Formula & Symmetry & Case & Method & Remark & Result & experiment \\
\hline
monoclinic CrCuTe$_{4}$ & P2/m, no. 10 & (100) biaxial strain, ε = -3% & PBEsol & - & magnetic moment 0.39 μB/atom & - \\
orthorhombic TiHfMoC$_{3}$ & Imm2, no. 44 & - & PET-OMAD-S (machine-learned potential) & - & bulk elastic modulus 260 GPa & - \\
orthorhombic CaTi$_{2}$N$_{3}$ & Immm, no. 71 & - & PBEsol & without LO-TO splitting & highest phonon wavenumber at q = 0 (without LO–TO splitting) 683 cm-1 & - \\
monoclinic In$_{4}$Sb$_{3}$P & Cm, no. 8 & +1% strain applied along the [001] axis & HSE06 & - & strain energy 0.747 meV per atom; applied uniaxial stress (σ > 0 for tension) 0.619 GPa & - \\
Sr2CN2F2 & P-3m1 & - & r2SCAN & - & minimum optical phonon frequency ω$_{min}$ at the Γ point (imaginary modes negative) 69.40 cm-1; κ$_{lat}$ ⊥ c at 300 K 6.556 W/(m·K) & - \\
La5TiAl2C2 & I4/mmm & - & r2SCAN & - & calculated band gap 0.00 eV & - \\
trigonal BaMg$_{2}$AsSb & P3m1, no. 156 & - & evGW0@r2SCAN & - & calculated minimum direct band gap 1.978 eV & - \\
tetragonal NiInSn & I4/mmm, no. 139 & - & PBEsol & - & minimum optical phonon frequency ω$_{min}$ at the Γ point (imaginary modes negative) 65.93 cm-1 & - \\
hexagonal LiSr$_{2}$AgP$_{2}$ & P-6m2, no. 187 & - & PBEsol on HSE06 bands + SOC & - & directionally averaged electron mobility at 300 K 60.52 cm²/Vs; in-plane (basal) electron mobility at 300 K 79.30 cm²/Vs; c-axis electron mobility at 300 K 22.95 cm²/Vs; μ$_{h}$ (300 K, directional average) 150.5 cm²/Vs; hole mobility within the (001) plane at 300 K 204.7 cm²/Vs; hole mobility μ$_{h}$ along [001] at 300 K 42.06 cm²/Vs & - \\
cubic ZrNi$_{4}$Ag & F-43m, no. 216 & - & r2SCAN & - & density of states within about 0.2 eV of the Fermi energy 0.615 states/eV per atom; Drude ħω_p (rms average over x, y and z) 3.674 eV; direction-averaged ρλ 12.39 10⁻¹⁶ Ω m² & - \\
Sr2RhGa & R3m & - & HSE06 & doubtful & ⟨v$_{F}$⟩ 5.075 10⁵ m/s & - \\
tetragonal Bi$_{2}$MoO$_{6}$ & I-42m, no. 121 & - & r2SCAN+rVV10 & - & calculated band gap 3.20 eV & Bi2MoO6 (orthorhombic Aurivillius, Pca21): band gap = 2.54 eV (powder, UV-vis diffuse reflectance) \\
trigonal Ge$_{5}$SnS$_{5}$Te & P3m1, no. 156 & -3.6% (0001) biaxial strain, out-of-plane dimension fixed & rVV10 & - & average nearest-neighbor distance 2.601 Å; minimum first-shell distance around Sn 2.992 Å; longest Sn–X distance (X = first-shell neighbor) 2.992 Å & - \\
monoclinic Al$_{2}$Si$_{2}$S$_{5}$O & Cm, no. 8 & - & SevenNet-0 (machine-learned potential) & - & ΔE$_{f}$ -1.02 eV per atom & - \\
rhombohedral In$_{4}$NP$_{2}$As & R3m, no. 160 & at 6 GPa & HSE06 & - & density of states within about 0.2 eV of the Fermi energy 0.041 states/eV per atom & - \\
SrCu4P2 & R-3m & - & r2SCAN & - & ΔE$_{f}$ -0.47 eV per atom & - \\